First-principles data

Task: estimate the HISS result for the (010) surface of GeSi5 (space group P21/m) (7.7 Å film, hydrogen-capped).
Answer: calculated band gap 2.13 eV

Task: estimate the PBEsol result for MgZn5Se4Te2 (space group P31m).
Answer: conduction-band effective mass 0.12 m_0

Q: What does HISS give for Cu substituting for Au in La2AuGa7 (space group P-4m2) (1 in 4)?
A: The mean density of states in a window of roughly ±0.4 eV centred on E_F is 0.207 states/eV per atom.

In experiments on BN (F-43m), the volume is 5.91 Å³/atom (diffraction).
Q: What does rVV10 give for boron nitride (space group P-6m2)?
A: The cell volume per atom is 9.1 Å^3/atom.

As measured, bulk CoPt (P4/mmm) has a band gap of 0 eV (metallic, no gap).
Task: estimate the PBEsol result for the (10-10) facet of CoPt (space group P-3m1) (9.2 Å thick layer).
Answer: calculated band gap 0.00 eV

Task: estimate the PBEsol+DMFT result for cobalticyanic acid (space group P-31m).
Answer: maximum dynamically screened moment of a d shell in the paramagnetic state 0.011 μB and largest instantaneous d-shell moment m_inst 1.258 μB

Q: What does MS-B86bl give for Mg substituting for Cr (Mg_Cr) (4-fold site) in Cr23C6 (space group Fm-3m) (sublattice concentration 1/23)?
A: The mean density of states in a window of roughly ±0.4 eV centred on E_F is 0.843 states/eV per atom.

Task: estimate the HSE06 result for a (100) film of TaCoNi2 (about 7 Å thick, with Fe for the outermost Co).
Answer: total magnetic moment per atom 0.45 μB/atom